Computed values

BLYP run on Y-124 (Y124) finished: cell parameter a = 3.927 Å, lattice parameter b = 28.203 Å, cell parameter along the c axis = 3.925 Å [experimental value: a = 3.869 Å (powder XRD, on the paper's own axes)]
rev-vdW-DF2 run on B2 TiRu (Pm-3m) finished: atomic volume = 14.4 Å3/atom [experimental value: volume = 14.47 Å³/atom (diffraction)]
LDA run on karrooite (magnesium dititanate) (Cmcm) finished: orientation-averaged shear modulus G = 78.0 GPa, isotropic modulus of elasticity E = 205 GPa, isotropic Poisson ratio ν = 0.315, elastic tensor component C11 = 342 GPa, elastic tensor component C12 = 166 GPa, elastic tensor component C13 = 116 GPa [experimental value: Young's modulus = 241 GPa (polycrystal)]
BLYP run on V (Im-3m) finished: longitudinal wave velocity v_l = 5.56 km/s, speed of sound (shear) = 1.52 km/s, Debye temp. = 164 K [experimental value: longitudinal speed of sound = 6000 m/s, or 6 km/s (bcc), transverse speed of sound = 2774 m/s (293 K), Debye temperature = 383 K (A2)]
r2SCAN0 run on pyrite-type platinum diantimonide finished: atomic volume = 22.3 Å3/atom [experimental value: volume = 22.28 Å³/atom (diffraction)]
revPBE run on rutile titania (P42/mnm) finished: cell parameter a = 4.676 Å, cell parameter along the c axis = 2.975 Å [experimental value: a = 4.58, c = 2.95 Å (rutile)]
HSE06+D3 run on cubic titanium monocarbide finished: elastic tensor component C33 = 623 GPa, elastic tensor component C44 = 212 GPa, elastic tensor component C66 = 212 GPa [experimental value: C44 = 178 GPa (single crystal, 298 K)]
r2SCAN+rVV10 run on defect chalcopyrite HgIn2Te4 finished: atomic volume = 35.1 Å3/atom [experimental value: volume = 33.81 Å³/atom (diffraction)]
BLYP run on cubic calcium boride (CaB6) (Pm-3m) finished: atomic volume = 10.3 Å3/atom [experimental value: volume = 10.17 Å³/atom (diffraction)]
LAK run on sperrylite (platinum diarsenide) finished: cell parameter a = 6.091 Å [experimental value: a = 5.94 Å (sperrylite, pyrite type, X-ray diffraction)]
GGA-PBE run on hexagonal Laves phase LaOs2 finished: ΔE_f = -0.05 eV atom⁻¹
SCAN run on Ti2InC (P63/mmc) (remark: the same as without the splitting, since it is a metal in SCAN) finished: frequency of the highest optical mode at Γ with LO–TO splitting = 642 cm-1